Calculated properties

According to vdW-DF-C09, a neutral S vacancy in MgPbSSe (space group P2/m) (32-atom cell, from the pure elements) (remark: doubtful: it includes the strain energy of another functional's geometry) has an energy of formation of 3.05 eV. According to r2SCAN+SOC, triclinic intermetallic Mg2Pt3Pd8 (010) (space group P-1) (17.7-Å-thick slab) (remark: doubtful: it includes the strain energy of another functional's geometry) has a surface formation energy of 1.73 J/m2. At the PET-OMat-S (machine-learned potential) level, a neutral Sr vacancy in SrHfIr2Al (space group I-4m2) (25-atom cell, from the pure elements) shows an energy of formation of 2.97 eV. At the DFT-PBEsol level, orthorhombic intermetallic Mg2YPd (space group Cmcm) shows a formation energy per atom of -0.51 eV/atom. At the r2SCAN+D3(BJ) level, a free-standing 2D crystal of rhombohedral MoSSe (space group R3m) (N = 4 layers) shows a calculated band-gap energy of 0.81 eV. When MoSSe (Janus 1H monolayer, P3m1) is measured, the optical gap is 1.75 eV (monolayer, 77 K, photoluminescence). According to DFT-PBEsol, orthorhombic intermetallic Nb5CrRuPd (space group Pmm2) has a total magnetic moment per atom of 0.15 Bohr magnetons per atom. At the DFT-PBEsol level, orthorhombic intermetallic ScTi5Co6 (001) (space group Immm) (12.6-Å-thick slab) shows a total magnetic moment per atom of 0.00 Bohr magnetons per atom. At the DFT-r2SCAN level, Si substituting for Ga in Hf3Co3Ga (space group Cmcm) (1 in 6) shows a substitution energy of -0.48 eV. According to LMBJ, monoclinic scandium indium aluminum nitride ScIn2AlN4 (space group P2/m) has a calculated largest Eg near the Fermi energy of 2.033 eV and a calculated E_gap (HOMO-LUMO) of 2.033 eV. According to DFT-HSE06, vanadium incorporated on the platinum sublattice in pyrite platinum dinitride (sublattice concentration 1/8) (remark: doubtful) has a total spin magnetic moment of the cell of 1 μ_B. At the DFT-PBEsol level, hexagonal hafnium molybdenum nitride HfMo2N3 (10-10) (space group P6322) (8.7-Å-thick slab) (remark: doubtful: the differences between the cells may be largely numerical noise or rounding) shows a work function of 3.47 eV. At the DFT-r2SCAN level, hexagonal intermetallic TiZr8 (space group P6/mmm) shows a volume per atom of 22.4 Å³ per atom. At the r2SCANh level, a neutral native vanadium interstitial in rhombohedral KO8S2V (space group R-3) (36-site supercell) shows a calculated largest Eg near the Fermi energy of 2.643 eV, a calculated E_gap (HOMO-LUMO) of 0.000 eV, a total spin magnetic moment of the cell of 11 μ_B and a maximum atom-resolved spin moment of 2.345 μ_B. According to DFT-r2SCAN, tetragonal lutetium scandium aluminum nitride Lu2Sc4Al2N (space group I4/mmm) has a K0 of 80 GPa. According to rVV10, Ga4SeS3 (space group Cm) has a volume per atom of 23.2 Å³ per atom. At the DFT-HSE06 level, antimony incorporated on the tellurium sublattice (Sb_Te) (site 3 of 4) in monoclinic ordered Mg0.25Cd0.75Te (space group Cm) (sublattice concentration 1/24) shows a calculated largest Eg near the Fermi energy of 1.635 eV and a calculated E_gap (HOMO-LUMO) of 0.000 eV. According to DFT-HSE06, triclinic barium selenide Ba2Se3 (010) (space group P-1) (4.9-Å-thick slab) has an EA of 1.83 eV. According to HISS, tetragonal scandium indium sulfide Sc2InS4 (space group I41/amd) has a N(E) within ~0.4 eV of EF of 0.272 states/eV per atom. According to DFT-r2SCAN, rhombohedral intermetallic ScIr2Ga4 (0001) (space group R-3m) (6.9-Å-thick slab) has a surface formation energy of 1.45 J/m2. At the DFT-PBEsol level, B-tantalum(V) oxide (001) (space group C2/c) (10.7-Å-thick slab) shows an IP of 8.41 eV. According to DFT-r2SCAN, monoclinic magnesium yttrium telluride MgY2Te4 (010) (space group C2/m) (4.3-Å-thick slab) has an IP of 6.14 eV. At the DFT-PBEsol level, the (10-10) surface of RuIr2Co2 (space group P-3m1) (6.9 Å film) shows a N(E) within ~0.2 eV of EF of 1.212 states/eV per atom, a near-EF spin polarization of -32.89 % and a maximum atom-resolved spin moment of 1.851 μ_B. According to DFT (LDA), monoclinic Mo4S2Se5Te (space group Pm) has a hole effective mass mh* harmonically averaged over directions of 0.983 m_e. According to WC, a (110)-cut slab of intermetallic MgIrZn (approximately 9 Å thick, with Al on the outermost Mg sites) has a work function of 4.86 eV. At the HISS level, the (100) surface of EuHBr (space group P4/nmm) (8.1 Å film) shows an EA of 1.36 eV. At the MS1 level, the (110) surface of YNb2Ru3 (space group P4/mmm) (8.9 Å film) (remark: doubtful: it includes the strain energy of another functional's geometry) shows a surface formation energy of 2.00 J/m2. At the DFT (LDA) level, pyrite-type rhodium(IV) oxide (remark: doubtful: it includes the strain energy of another functional's geometry) shows a formation energy per atom of -1.19 eV/atom. Experimentally, RhO2 (P42/mnm) has a formation enthalpy of -245 kJ/mol (extrapolated from measurements at 850 to 1,050 K, at 298 K, from a solid-state electrochemical cell's emf). At the GAM level, monoclinic thallium lead selenide Tl2Pb2Se3 (110) (space group C2/m) (12.4-Å-thick slab) shows an IP of 4.38 eV. At the HSE12s level, a (10-10) film of Ti4Nb3Pt2 (about 8 Å thick (on the ordered crystal's own axes), with Pd for the outermost Pt) shows a calculated band-gap energy of 0.00 eV. At the AM05 level, hexagonal intermetallic Cu3Zn (0001) (space group P63/mmc) (8.4-Å-thick slab) shows a N(E) within ~0.2 eV of EF of 0.403 states/eV per atom. At the DFT-r2SCAN level, Fe substituting for Pt in CsHPtF6 (space group C2) (1 in 4) shows a total spin magnetic moment of the cell of 4 μ_B and a maximum atom-resolved spin moment of 3.178 μ_B. At the PET-MAD-S 1.6 (machine-learned potential) level, the (311) surface of CaF2 (space group Fm-3m) (8.2 Å film) shows a surface formation energy of 1.19 J/m2. When CaF2 (Fm-3m) is measured, the surface energy is 0.45 J/m² (298 K).